Cd₂Mg₂S₅Zn(010) in No. 8 (4.0 Å slab) was studied in PBEsol+D3, where its ionisation energy equals 6.23 eV.

Within rSCAN, a 2D slab of tetragonal BiClO in No. 129 (2-layer stack) is found to have an ionisation energy of 7.76 eV.

Lu₂Te₃(001) in No. 70 (12.6 Å slab) was studied in HSE06 hybrid DFT, where its ionisation energy equals 5.47 eV.

Within mBEEF, the (010) surface of Sr2GeNAs in P21/m (5.9 Å film) is found to have an ionisation energy of 3.23 eV.

Within r2SCAN meta-GGA, a bromine substitutional on selenium in a sheet of Mo₂S₂SeTe (1 out of 6) (remark: doubtful) is found to have an ionisation energy of 4.08 eV.

Within DFT (PBEsol), As₂Cs₂In₂O(010) in No. 12 (8.7 Å slab) is found to have an ionisation energy of 3.84 eV.

AgC₂Rb(110) in No. 123 (9.5 Å slab) was studied in HSE06 hybrid DFT, where its ionisation energy equals 5.60 eV.

CuOSSc(100) in No. 129 (3.6 Å slab) was studied in HSE06 hybrid DFT, where its ionisation energy equals 5.22 eV.

Si(311) (slab thickness 16.4 Å, H-passivated) was studied in LAK, where its ionisation energy equals 5.06 eV.

Within HISS, the (100) surface of GaAl2As3 in Pmn21 (8.0 Å film) is found to have an ionisation energy of 6.00 eV.

Within vdW-DF3-opt1, Cd₂OS(110) in No. 122 (5.8 Å slab) is found to have an ionisation energy of 5.88 eV.

A sheet of RhPoBr in C2/m (2 layers) was studied in r²SCAN+D3(BJ), where its ionisation energy equals 5.07 eV.

ordered Sn₀.₅Ge₀.₅(10-10) in No. 186 (slab thickness 15.0 Å, H-passivated) was studied in vdW-DF3-opt1, where its ionisation energy equals 4.54 eV.

CdHg₄S₂Se₃(100) in No. 119 (8.5 Å slab) was studied in TASK, where its ionisation energy equals 5.62 eV.

The (100) surface of BaCuSeF in P4/nmm (8.3 Å film) was studied in vdW-DF2, where its ionisation energy equals 3.84 eV. Experiment gives BaCuSeF (P4/nmm) an ionisation energy of 5.17 eV (film, XPS/UPS).

AgSrTe₃V(010) in No. 11 (4.2 Å slab) was studied in HSE06 hybrid DFT, where its ionisation energy equals 5.37 eV.